Simulation summary

[DFT-r2SCAN] AlY4LaO9 (Cm, no. 8): Al-site bond length averaged over the 6 nearest neighbours = 2.311 Å
[TASK] C7H3F2As (P21/m), at 4 GPa: calculated E_gap = 2.38 eV
[vdW-DF3-opt2] TcAg2F6 (P-3m1, no. 164), same cell size and shape as Na2TcF6: calculated E_gap = 0.00 eV
[SevenNet-l3i5 (machine-learned potential)] Hf3Sc3Ru4Ir2 (P4/mmm): formation enthalpy = -0.88 eV/atom
[DFT-r2SCAN] HgCd4Se2Te3 (R3m, no. 160): electron band mass = 0.05 m0
[mBEEF] Ta2VO6 (P42/mnm), +2% biaxial strain in the (100) plane (remark: not the ground state): net magnetic moment μ = 0.33 μ_B/atom
[HISS] C5H4N2O2 (P2_1/m, no. 11) (remark: doubtful): harmonic mean of the directional hole effective masses = 7.333 m0
[PET-OMat-S (machine-learned potential)] Rh2MnY (P4/mmm, no. 123): volume per atom = 17.0 Å^3/atom
[PET-OMAD-S (machine-learned potential)] GaLi2Ba (R-3m, no. 166): elastic stiffness coefficient c44 = 8.85 GPa, Poisson's ratio (Hill) = 0.284, longitudinal sound velocity v_l (polycrystalline) = 3.148 km s⁻¹, v_t (polycrystal) = 1.727 km s⁻¹, Debye characteristic temperature from elastic data = 193.9 K
[DFT-r2SCAN] Ir3CuAl3 (R3m): DOS near E_F (about ±0.2 eV) = 0.589 states/eV per atom
[MS1] HfZrS3 (C2/m), +0.8% uniaxial strain along [100]: DOS near E_F (about ±0.2 eV) = 0.442 states/eV per atom
[DFT-PBEsol] MgZrZn (P4/nmm), +4.5% shear strain between [100] and [001]: DOS near E_F (about ±0.2 eV) = 0.550 states/eV per atom, strain-induced change in total energy = 7.039 meV atom⁻¹, shear stress component = 2.612 GPa
[r2SCAN+D3(BJ)] HfSe2 (Pa-3, no. 205): mass density = 7.983 g/cm3, mean nearest-neighbour distance = 2.677 Å, a-axis length = 6.542 Å, shortest interatomic distance involving Hf = 2.677 Å [experiment: HfSe2 (P-3m1): density 7.46 g/cm³]
[DFT-r2SCAN] BiF3 (P6_3/mmc, no. 194): median of the optical transition energies = 8.249 eV
[MACE-MPA-0 (machine-learned potential)] NbLi7O6 (R3, no. 146), -1% biaxial strain parallel to (11-20): strain-induced change in total energy = 1.083 meV atom⁻¹, mean in-plane normal stress in the tension-positive convention = -1.823 GPa
[DFT-HSE06] InYOS2 (P4/nmm, no. 129): calculated minimum direct energy gap = 2.295 eV
[DFT-PBEsol] delta-AuSn (P63/mmc), -1% biaxial strain in the (0001) plane: DOS near E_F (about ±0.2 eV) = 0.328 states/eV per atom, average Fermi velocity = 11.55 10⁵ m/s, strain-induced change in total energy = 2.602 meV atom⁻¹, mean in-plane normal stress in the tension-positive convention = -1.672 GPa
[DFT-PBEsol] GaAu3Mg4 (R-3m, no. 166) (remark: without LO-TO splitting): highest optical phonon frequency at Γ = 253 cm^-1
[LAK] Rh2Mg3 (P-3m1), on the lattice of Rh2In3: DOS near E_F (about ±0.2 eV) = 0.418 states/eV per atom
[PBEsol+DMFT] Co8W2MoTa (P3m1, no. 156): maximum PM-phase persistent d-shell moment = 0.326 μ_B, largest instantaneous d-shell magnetic moment = 1.770 μ_B, mass enhancement m*/m = 1.393
[MACE-MPA-0 (machine-learned potential)] tetragonal TiCaO3, uniaxially strained by +0.75% along [110]: volume per atom = 11.6 Å^3/atom [experiment: unstrained TiCaO3 (I4/mcm): volume 11.76 Å³/atom (298 K, diffraction)]
[DFT-HSE06] NiNb7 (Im-3m, no. 229): formation enthalpy = 0.02 eV/atom
[HSEsol] Zn3STe2 (C222, no. 21), -0.75% biaxial strain parallel to (001): calculated minimum direct energy gap = 1.135 eV
[TASK] Rb2Sn2PBi (P3m1, no. 156) (remark: doubtful: the gap is so narrow that the bands may be inverted): harmonic mean of the directional hole effective masses = 0.189 m0